Computed values

monoclinic Si4Ge7C5 (Pm) / SOGGA / mean density of states in a window of roughly ±0.4 eV centred on EF 0.212 states/eV per atom
orthorhombic GeSnC (Fdd2) / r²SCAN+SOC (remark: doubtful: the cells may differ in a second way, such as a distortion that only some of them made, so their differences needn't come from the stated change) / mean density of states in a window of roughly ±0.4 eV centred on EF 0.308 states/eV per atom
orthorhombic VNiSi (Pnma), -1% biaxial strain in the (010) plane / PBEsol / mean density of states in a window of roughly ±0.4 eV centred on EF 0.817 states/eV per atom / elastic strain energy 1.645 meV atom⁻¹ / avg. in-plane stress (+ = tension) -2.235 GPa
monoclinic Ca4CoNi3Ga8 (Cm), on the lattice of Ba4CoNi3Ga8 / r2SCAN / mean density of states in a window of roughly ±0.4 eV centred on EF 0.583 states/eV per atom
cubic quadruple perovskite LaMn7O12, at 4 GPa / PBEsol / mean density of states in a window of roughly ±0.4 eV centred on EF 0.498 states/eV per atom / spin polarization P close to the Fermi level -28.89 % / maximum atom-resolved spin moment 3.724 Bohr magnetons; vs lab value: LaMn7O12 (monoclinic quadruple perovskite I2/m, C2/m) at ambient pressure: ordered moment 3.86 μB (for Mn, 1.5 K, neutron powder diffraction)
WAsS5 (C2/c), on the lattice of WPS5 / HSE06 / mean density of states in a window of roughly ±0.4 eV centred on EF 0.287 states/eV per atom
trigonal VCrN (P-31m) / LDA / mean density of states in a window of roughly ±0.4 eV centred on EF 0.922 states/eV per atom
CoNi2O4 spinel (Fd-3m) / r2SCAN / mean density of states in a window of roughly ±0.4 eV centred on EF 0.582 states/eV per atom / spin polarization P close to the Fermi level 77.60 % / maximum atom-resolved spin moment 2.394 Bohr magnetons
monoclinic TaWS5 (C2/c), at 1.5 GPa / LDA / mean density of states in a window of roughly ±0.4 eV centred on EF 0.544 states/eV per atom
tetragonal MnFe3Ni12 (P4/mmm), +1% uniaxial strain along [110] / HSE06 / mean density of states in a window of roughly ±0.4 eV centred on EF 0.170 states/eV per atom / spin polarization P close to the Fermi level 15.72 % / maximum atom-resolved spin moment 3.881 Bohr magnetons
Mg4Pd3Cu (Pmmm) / LDA / mean density of states in a window of roughly ±0.4 eV centred on EF 0.350 states/eV per atom
tetragonal Ca2ZrPt7P3 (I-4m2) / PBEsol / mean density of states in a window of roughly ±0.4 eV centred on EF 0.348 states/eV per atom
VNi3Se4 (Imm2) / r2SCAN (remark: doubtful: the cells may be in different spin or electronic states, so their differences needn't come from the stated change) / mean density of states in a window of roughly ±0.4 eV centred on EF 0.707 states/eV per atom / E − E(P-43m ordering) 49.86 meV atom⁻¹
tetragonal NbRu2Al (P4/mmm), P4/mmm order with 33% unlike pairs / PBEsol / mean density of states in a window of roughly ±0.4 eV centred on EF 0.355 states/eV per atom / E − E(Fm-3m ordering) 67.68 meV atom⁻¹
tetragonal NpNi2Si2 (I4/mmm) / HSE06 / mean density of states in a window of roughly ±0.4 eV centred on EF 0.572 states/eV per atom / maximum atom-resolved spin moment 3.109 Bohr magnetons
tetragonal AgCd5 (I4/mcm) / r²SCAN-L / mean density of states in a window of roughly ±0.4 eV centred on EF 0.320 states/eV per atom